Task: estimate the HSE result for AsSbSe2Te in R3m.
Answer: theoretical Eg 0.55 eV

Q: What does PBE+D3(BJ) give for WMoS3Se in P3m1 (+2% biaxial strain in the (0001) plane, other dimensions held)?
A: The lowest zone-centre optic mode frequency (negative when imaginary) is 27.86 cm^-1, the mean clamped-ion dielectric constant is 12.73 and the directionally averaged long-wavelength refractive index is 3.568.

Q: What does GGA-PBE give for NaNbN₂ in #166 (uniaxially strained by -1% along [11̄00])?
A: The strain energy per atom is 1.490 meV/atom and the uniaxial stress σ (positive in tension) is -3.762 GPa.

Q: What does CHGNet 0.3.0+D3(BJ) (machine-learned potential) give for Bi₂Te₃ (bismuth telluride) in #166 (+0.5% equibiaxial strain in (0001))?
A: The atomic volume is 33.6 Å³ per atom.
In experiments on unstrained Bi2Te3 (R-3m), the volume is 33.87 Å³/atom (diffraction).